Simulation summary

Within PBEsol+U+V, triclinic NiGaF6 (P-1) (element: Ni) is found to have a mean Hubbard parameter U from linear-response calculations of 8.95 eV, a mean linear-response V (metal–ligand) of 1.36 eV and a d character of the VBM (PBEsol+U+V) of 4 %.

Within GGA-PBE, monoclinic Na3LuBr6 (P21/c) is found to have an enthalpy of formation of -1.68 eV atom⁻¹.

Within r²SCAN, orthorhombic YNiAl2 (Cmcm) is found to have a G of 64 GPa and a tensile modulus of 158 GPa.

orthorhombic K2Mg3SiP4 (C222) was studied in a fit to the RPA's screening (on r2SCAN's bands), where its reciprocal screening length equals 1.15 Å⁻¹.

Within r2SCAN+rVV10, monoclinic Zn(OH)2·2H2O (C2) is found to have an enthalpy of formation of -1.15 eV atom⁻¹.

hexagonal Zr5ZnSb3 (P63/mcm) was studied in PET-MAD corrected by r2SCAN, where its latent heat of fusion per unit volume of the cold crystal equals 2.90 kJ/cm³.

Within r2SCAN+U, Mn4FeCr3F20 (P-1) is found to have a net magnetization of 0.86 Bohr magnetons per atom.

Within r²SCAN, Sr2Mg17 (R-3m) is found to have a volume of 25.8 Å3/atom. Measurements on Sr2Mg17 (P63/mmc) find a volume of 26.19 Å³/atom (diffraction).

Within r²SCAN, LiMn3O6 (Immm) is found to have a crystal density of 4.87 g/cc, an energy relative to competing phases of 89 meV atom⁻¹ and a crystal binding energy relative to isolated atoms of 4.85 eV atom⁻¹.

rhombohedral LuSc3(BO3)4 (R32) was studied in GGA-PBE, where its crystal density equals 4.21 g/cc, its energy relative to competing phases equals 60 meV atom⁻¹ and its crystal binding energy relative to isolated atoms equals 6.91 eV atom⁻¹.

tetragonal Nb5GaSn2 (I4/mcm) was studied in r²SCAN, where its crystal density equals 8.73 g/cc, its energy relative to competing phases equals -20 meV atom⁻¹, its crystal binding energy relative to isolated atoms equals 5.50 eV atom⁻¹ and its total DOS at the Fermi energy equals 0.55 per eV per atom.

Within r2SCAN+U, monoclinic LiZn2V3O8 (C2/m) is found to have a theoretical min. direct gap of 0.97 eV.

Within r2SCAN+rVV10, orthorhombic K2LiYBi2 (Ibam) is found to have a theoretical band gap of 1.07 eV.

tetragonal MgWTcO6 (P-421m) was studied in r2SCAN+U, where its maximum on-site magnetic moment equals 1.58 Bohr magnetons, its volume magnetization μ_0M equals 0.00 T and its energy of the lowest non-ferromagnetic order relative to the ferromagnetic state equals -119 meV per magnetic atom.

Within r²SCAN, hexagonal Zr2NiSiP (P63/mmc) is found to have a bulk modulus B_0 of 154 GPa.

hexagonal BaIn2Bi2 (P63/mmc) was studied in r²SCAN, where its bulk modulus B_0 equals 34 GPa.

Within r2SCAN+rVV10, tetragonal HfTi2O6 (P42/mnm) is found to have an enthalpy of formation of -3.50 eV atom⁻¹.

cubic Li4Mg3HgAs4 (P-43m) was studied in r²SCAN, where its enthalpy of formation equals -0.76 eV atom⁻¹.

PbThF6 (P-6m2) was studied in GGA-PBE, where its crystal density equals 7.79 g/cc, its energy relative to competing phases equals 83 meV atom⁻¹ and its crystal binding energy relative to isolated atoms equals 5.41 eV atom⁻¹.

Within GGA-PBE, rhombohedral Mn2Ni4InSn (R-3m) is found to have a crystal density of 8.63 g/cc, an energy relative to competing phases of 71 meV atom⁻¹, a crystal binding energy relative to isolated atoms of 4.15 eV atom⁻¹ and a total DOS at the Fermi energy of 0.58 per eV per atom.

hexagonal Cs3Ti2Cl9 (P63/mmc) was studied in r2SCAN+rVV10, where its net magnetization equals 0.00 Bohr magnetons per atom.

Within r²SCAN, Pt11In5 (P2/m) is found to have a volume of 16.5 Å3/atom.

rhombohedral CoOsF6 (R-3) was studied in r2SCAN+U, where its volume equals 12.7 Å3/atom.

monoclinic K2TlLu3O6 (C2/m) was studied in HSE, where its volume equals 15.7 Å3/atom.